Computed values

| Formula | Symmetry | System | Method | Remark | Result | observed |
|---|---|---|---|---|---|---|
| ZnInAlO4 | Cmcm, #63 | (110) face | r2SCAN | - | VBM depth below vacuum 6.4 eV | - |
| Co4GaSn3 | R3, #146 | - | r2SCAN | - | maximum atomic magnetic moment μ_max 0.95 μB; saturation magnetisation μ_0M_s 0.29 T; abs((N_↑ − N_↓)/(N_↑ + N_↓)) at EF 100 %; FM stabilisation energy against the most favourable competing order 21 meV per magnetic atom | - |
| TiAsTe | Immm | - | r2SCAN | - | mean atomic volume 20 Å³ per atom | volume = 20.00 Å³/atom (153 K, diffraction) |
| BaSrInSbO6 | F-43m, #216 | - | r2SCAN | - | shear modulus μ 88 GPa; E-modulus 221 GPa | - |
| MnGa2F6 | C2/c, #15 | (30-1) face | r²SCAN+U | - | γ_surf 0.5 J/m^2 | - |
| Cs2S3 | Cmc21 | - | derived from r²SCAN and from the RPA on formation and cohesion (on r²SCAN's orbitals) | - | ΔEf(RPA) − ΔEf(DFT) -0.04 eV atom⁻¹ | - |
| Sc2Ni | Fd-3m, #227 | - | r2SCAN | - | net magnetic moment μ 0.0 μB per atom | - |
| Co3Ni | P63/mmc, #194 | - | r2SCAN | - | bulk elastic modulus 228 GPa | - |
| CaCoRu2B2 | Cmmm | - | r2SCAN | - | density 7.08 g/cc; decomposition energy (negative if stable) 59 meV per atom; cohesive energy (E_coh) 5.58 eV atom⁻¹; DOS at EF 0.44 per eV per atom | - |
| YNi4Ga6 | P-6m2, #187 | (10-10) face, alternative termination, non-spin-polarized | r2SCAN | - | γ_surf 1.4 J/m^2 | - |
| ErTiSi | P4/nmm | - | r2SCAN | 4f moments left out | maximum atomic magnetic moment μ_max 0.67 μB; saturation magnetisation μ_0M_s 0.09 T; abs((N_↑ − N_↓)/(N_↑ + N_↓)) at EF 29 %; FM stabilisation energy against the most favourable competing order 27 meV per magnetic atom | ordered moment = 8.4 μB (for Er, 2 K, neutron powder diffraction) |
| CrSi2-type niobium digermanide | - | - | r2SCAN | - | theoretical bandgap 0.0 eV | band gap = 0 eV (CrSi2 type, metallic, no gap) |
| CaCoN | P42/mmc, #131 | (101) face | r2SCAN | - | γ_surf 1.4 J/m^2 | - |
| La4AuIn12 | Im-3m | (211) surface | r2SCAN | - | γ_surf 0.8 J/m^2 | - |
| periclase (magnesium oxide) | - | - | r²SCAN+U | - | mean atomic volume 9 Å³ per atom | volume = 9.35 Å³/atom (300 K, diffraction) |
| InSiS3 | P1, #1 | reaction: release_S | the RPA on a reaction (on r²SCAN's orbitals) | - | reaction energy ΔE for decomposition releasing solid S in the random-phase approximation 1.17 eV per S atom | - |
| Zn2Si2As3P | C2, #5 | - | HSE06 | - | theoretical minimum direct band gap 1.80 eV; density 4.38 g/cc; decomposition energy (negative if stable) 4 meV per atom | - |
| SrLaAu3 | Cmcm, #63 | (131) face | PBEsol | - | γ_surf 0.7 J/m^2 | - |
| Ba2Sc2O5 | Pbam, #55 | - | HSE06 | - | theoretical minimum direct band gap 4.34 eV | - |
| NaCl-type potassium hydride | - | - | diffusion Monte Carlo on cohesion (with LDA's fixed nodes) | - | E_coh (DMC) 1.93 eV atom⁻¹ | cohesive energy = 1.89 eV per atom |
| BaRh2Cu | R-3m | - | r2SCAN | - | maximum atomic magnetic moment μ_max 0.48 μB; saturation magnetisation μ_0M_s 0.00 T; abs((N_↑ − N_↓)/(N_↑ + N_↓)) at EF 0.00 %; FM stabilisation energy against the most favourable competing order -13 meV per magnetic atom | - |
| YTaC2 | R-3m | - | r2SCAN | - | density 9.27 g/cc; decomposition energy (negative if stable) -13 meV per atom; cohesive energy (E_coh) 7.46 eV atom⁻¹; DOS at EF 0.14 per eV per atom | - |
| breyite (calcium metasilicate) | P-1, #2 | - | r²SCAN+rVV10 | - | ΔEf -3.3 eV atom⁻¹ | formation enthalpy = -1634.8 kJ/mol (wollastonite, 298 K, calorimetry) |
| FeO (iron(II) oxide) | C2/c, #15 | - | r²SCAN+U, by a search for non-collinear orders | - | total magnetic moment allowing for noncollinear order 0.00 μB per formula unit | - |
| Li2CaSiO4 (lithium calcium silicate) | I-42m, #121 | - | HSE06 | - | theoretical minimum direct band gap 7.80 eV | - |
| Ti | P6/mmm | no spin | r2SCAN | - | ΔEf 0.0 eV atom⁻¹ | - |
| CuFe2V3O12 | P-1 | - | r²SCAN+U | - | ΔEf -1.9 eV atom⁻¹ | - |
| MnFeGa2 | Pmmm, #47 | double counting: fixed, bands: pbesol, kelvin: 600 | PBEsol+DMFT at 600 K with a fixed double counting | - | minimum of the magnetic-ion character at the VBM and at the CBM (DMFT, 0 if gapless or if the gap is set by a wide band) 0.00 %; mean long-time local moment on manganese in dynamical mean-field theory 2.97 μB | - |
| Li2BiS3 | P-1, #2 | - | r2SCAN | - | bulk elastic modulus 22 GPa | - |
| rhombohedral nickel selenide | - | - | r²SCAN+rVV10 | the magnetic order is undecided | maximum atomic magnetic moment μ_max 0.42 μB; saturation magnetisation μ_0M_s 0.00 T; abs((N_↑ − N_↓)/(N_↑ + N_↓)) at EF 0.00 %; FM stabilisation energy against the most favourable competing order -3 meV per magnetic atom | - |
| ZrVFe | Amm2, #38 | - | r2SCAN | - | net magnetic moment μ 0.2 μB per atom | - |
| La2ZnNiO6 | R-3, #148 | - | r²SCAN+U | - | density 7.19 g/cc; decomposition energy (negative if stable) 2 meV per atom | - |